compound & symmetry & case & method & remark & result & measured \\
\hline
(11$\bar{2}$0)-oriented BeZn$_{2}$SSe$_{2}$ surface & P3m1 & 7.6 Å thick layer & r2SCAN & - & electron affinity 3.11 eV & - \\
Sn$_{2}$Si$_{3}$C$_{2}$Ge$_{3}$ & Cm & - & r2SCAN+SOC & - & density of states within about 0.4 eV of the Fermi level 0.127 states/eV per atom & - \\
(11$\bar{2}$0)-oriented In$_{3}$Al$_{2}$P$_{5}$ surface & R3m & 8.2 Å thick layer & PBE & - & calculated smallest direct gap 1.591 eV & In3Al2P5 (alloy, P63mc): band gap = 2.23 eV (nanostructure, 300 K, photoluminescence) \\
L12 MnNi$_{3}$ & Pm$\bar{3}$m & - & PBE & doubtful: it includes the strain energy of another functional's geometry & energy of formation -0.10 eV/atom & - \\
(110)-oriented CsCl-type PdIn surface & - & 13.8 Å thick layer & PBEsol & - & density of states within about 0.2 eV of the Fermi level 0.417 states/eV per atom & - \\
Ge$_{5}$Si$_{7}$ & Cm & neutral missing Ge atom (site 5 of 5), 36-atom simulation cell, Si-rich chemical potentials & PBE & doubtful: it includes the strain energy of another functional's geometry & defect formation energy 2.49 eV & - \\
HfNCl & R$\bar{3}$m & 2D form, 1-layer-thick film & PBE+D3(BJ) & - & mean distance to the nearest neighbour 2.317 Å; height between the outermost atoms 6.224 Å; lattice constant a 3.564 Å & - \\
YRu$_{2}$Si$_{2}$ & I4/mmm & neutral Y antisite on the Ru site, 25-atom supercell, elemental reference states & PET-OMat-S (machine-learned potential) & - & defect formation energy 3.08 eV & - \\
(010)-oriented MgCd$_{3}$S$_{2}$Se$_{2}$ surface & Cm & 10.5 Å thick layer & PBEsol & - & surface energy 0.41 J/m2 & - \\
(11$\bar{2}$0)-oriented CdZn$_{3}$O$_{4}$ surface & P3m1 & 5.0 Å thick layer & PBEsol+D3 & - & ionization energy 5.70 eV & - \\
GaAl4As3Sb2 & Cm & neutral As-on-Al antisite (next to 2 As and 2 Sb), 30-atom cell & HSE06@PBE & - & calculated widest gap near the Fermi level 0.856 eV; calculated gap between filled and empty levels 0.856 eV & - \\
Na3LiF4 & Pm-3m & - & r2SCAN+rVV10 & - & highest zone-centre vibration of the computed cell 357.5 cm⁻¹ & - \\
LaSbTe & P4/nmm & Pb substituting for Sb, 1 in 8 & PBE & - & lattice constant a 4.447 Å; lattice constant c 9.606 Å; mean distance from the doped site to its 8 nearest neighbours 3.349 Å; change in volume per atom 0.412 % & - \\
(001)-oriented InGaAlN$_{3}$ surface & P2$_{1}$ & 9.8 Å thick layer & r2SCAN & - & mean distance to the nearest neighbour 1.899 Å; distance between the film's outermost nuclei 8.476 Å; shortest distance between two atoms 1.782 Å & - \\
Th$_{2}$N$_{2}$Se & I4/mmm & Br on the Se site, substitution level 1/5 & PBEsol & - & lattice constant a 3.990 Å; lattice constant c 12.52 Å; mean distance from the doped site to its 22 nearest neighbours 3.705 Å; change in volume per atom 0.557 % & - \\
InSc2N3 & P3m1 & (11-20) surface, 3.4 Å film & HSE06 & - & calculated band gap 2.35 eV & - \\
Co2PtAl & I4/mmm & - & EAM (force field) & - & elastic constant C44 78.53 GPa; Poisson's ratio (Hill average) 0.362; longitudinal speed of sound in a polycrystal 4.769 km/s; transverse speed of sound in a polycrystal 2.216 km/s; elastic Debye temperature 315.5 K & - \\
AlGaAs$_{2}$ & P3m1 & - & PBE+D3(BJ) & - & volume 22.8 Å³/atom & - \\
Hf$_{2}$CN & P4/mmm & - & MACE-MPA-0 (machine-learned potential) & - & volume 11.9 Å³/atom & - \\
HfZrSi$_{2}$ & P2$_{1}$/m & - & PBE & - & volume 17.4 Å³/atom & - \\
rhombohedral ordered Al0.5In0.5GaO3 & R3, #146 & Cd_Al, 1 in 4 & PBEsol+D3(BJ) & doubtful: it includes the strain energy of another functional's geometry & substitution energy 7.05 eV & - \\
(11$\bar{2}$0)-oriented AgScS$_{2}$ surface & R3m & 5.6 Å thick layer & PBE & - & surface energy 0.51 J/m2 & - \\
Al4AsPSb2 & Cm & - & PBE & - & volume 25.9 Å³/atom & - \\
MnGaGe & P4/nmm & (100) surface, 9.9 Å film & r2SCAN & - & density of states within about 0.2 eV of the Fermi level 0.478 states/eV per atom; spin polarisation near the Fermi level -13.31 %; largest spin moment on one atom 3.406 μB & - \\